First-principles data

DFT (PBE) gives CdCuAl4O8 (F-43m) a mean atomic volume of 10.3 Å3/atom.

PBE+D3(BJ) predicts that BiSbTe3 (C2/m) has a mean atomic volume of 32.6 Å3/atom.

DFT (PBEsol) predicts that InAlSe3 (C2/m) (uniaxial strain ∥ [100]: +1.5%) has a mean atomic volume of 24.1 Å3/atom.

PET-OMAD-S+D3(BJ) (machine-learned potential) gives In3Ga2AlAs6 (P-4m2) (uniaxial strain ∥ [100]: +3.6%) a mean atomic volume of 25.0 Å3/atom.

PET-OMat-S (machine-learned potential) gives AgAuSn8 (C222) a mean atomic volume of 26.5 Å3/atom.

SevenNet-l3i5 (machine-learned potential) gives HfVSe4 (Pc) (+1.5% (001) biaxial strain) a mean atomic volume of 22.6 Å3/atom.

DFT (PBE) predicts that MgPtO2 (R-3m) has a mean atomic volume of 11.7 Å3/atom.

PET-MAD-S 1.6 (machine-learned potential) gives ordered Zr0.5Ti0.5Si2 (Amm2) (+1% (001) biaxial strain) a mean atomic volume of 15.6 Å3/atom.

DFT (PBEsol) predicts that TaWCo6 (P4/mmm) has a mean atomic volume of 11.4 Å3/atom.

PBE+U gives Sr3CoPtO6 (Cc) a mean atomic volume of 14.0 Å3/atom.

DFT (PBE) predicts that rock-salt HfC (Fm-3m) has a mean atomic volume of 12.5 Å3/atom.

PET-MAD-S 1.6 (machine-learned potential) predicts that SrCuZnGe2 (I-4m2) has a mean atomic volume of 19.1 Å3/atom.

PET-MAD-S 1.6+D3(BJ) (machine-learned potential) gives GeSi2O6 (C222) (uniaxial strain ∥ [010]: +1%) a mean atomic volume of 14.5 Å3/atom.

r²SCAN+D3(BJ) predicts that GeSi3O8 (C2/m) has a mean atomic volume of 8.1 Å3/atom.

DFT (PBEsol) gives In2NBr (R3m) (at 2 GPa) a mean atomic volume of 22.1 Å3/atom.

DFT (PBEsol) predicts that Ga4PAs2Sb (P3m1) has a mean atomic volume of 23.4 Å3/atom.

DFT (PBE) predicts that TaCd3 (Pm-3m) (+1% (001) biaxial strain) has a mean atomic volume of 20.0 Å3/atom.

EAM (force field) gives PtAgCuAl (Pmmm) (at a pressure of 6 GPa) (remark: doubtful: it relaxed to a cell whose proportions differ from the given one's by over 8%) a mean atomic volume of 14.1 Å3/atom.

r2SCAN meta-GGA gives ordered Hf0.5Ti0.5NbO4 (Pm) a mean atomic volume of 11.6 Å3/atom.

DFT (PBEsol) gives Mn (Im-3m) a mean atomic volume of 10.5 Å3/atom. In experiments on Mn (I-43m), the volume is 12.21 Å³/atom (298 K, diffraction).

PBE+U gives hexagonal DyMnO3 (P63cm) a mean atomic volume of 12.9 Å3/atom. Measurements on it find a volume of 12.64 Å³/atom (diffraction).

DFT (PBEsol) gives ordered Ta0.2Nb0.8N (Cm) (-3% (001) biaxial strain) a mean atomic volume of 10.2 Å3/atom.

DFT-LDA gives cubic WO3 (remark: doubtful) a mean atomic volume of 13.3 Å3/atom. In the lab, WO3 (P21/c) shows a volume of 13.22 Å³/atom (diffraction).

DFT (PBEsol) predicts that Ba2ZrSnO6 (Fm-3m) has a mean atomic volume of 14.3 Å3/atom.

TPSS gives InGa5N6 (P3m1) a mean atomic volume of 12.3 Å3/atom.

EAM (force field) gives Co3Ni4Cu (P4mm) (uniaxial strain ∥ [100]: -2%) a mean atomic volume of 11.0 Å3/atom.

EAM (force field) gives Co3Cu5 (P2/m) a mean atomic volume of 11.5 Å3/atom.

PET-OMat-S+D3(BJ) (machine-learned potential) predicts that Sb4S3Te3 (C2/m) (+1% biaxial strain in the (001) plane) has a mean atomic volume of 28.7 Å3/atom.

PET-OMat-S (machine-learned potential) predicts that ordered Hf0.5Zr0.5MoO4 (C222) has a mean atomic volume of 14.0 Å3/atom.

GFN1-xTB (tight binding) gives CSi11 (P3m1) a mean atomic volume of 20.2 Å3/atom.

DFT (PBE) gives ordered Hf0.2Ti0.8N (Immm) a mean atomic volume of 10.1 Å3/atom.

PET-MAD-S 1.6 (machine-learned potential) predicts that BaH2Cu3V2O10 (C2/m) (+2% (010) biaxial strain) has a mean atomic volume of 11.9 Å3/atom. Measurements on unstrained BaH2Cu3V2O10 (C2/m) find a volume of 11.64 Å³/atom (diffraction).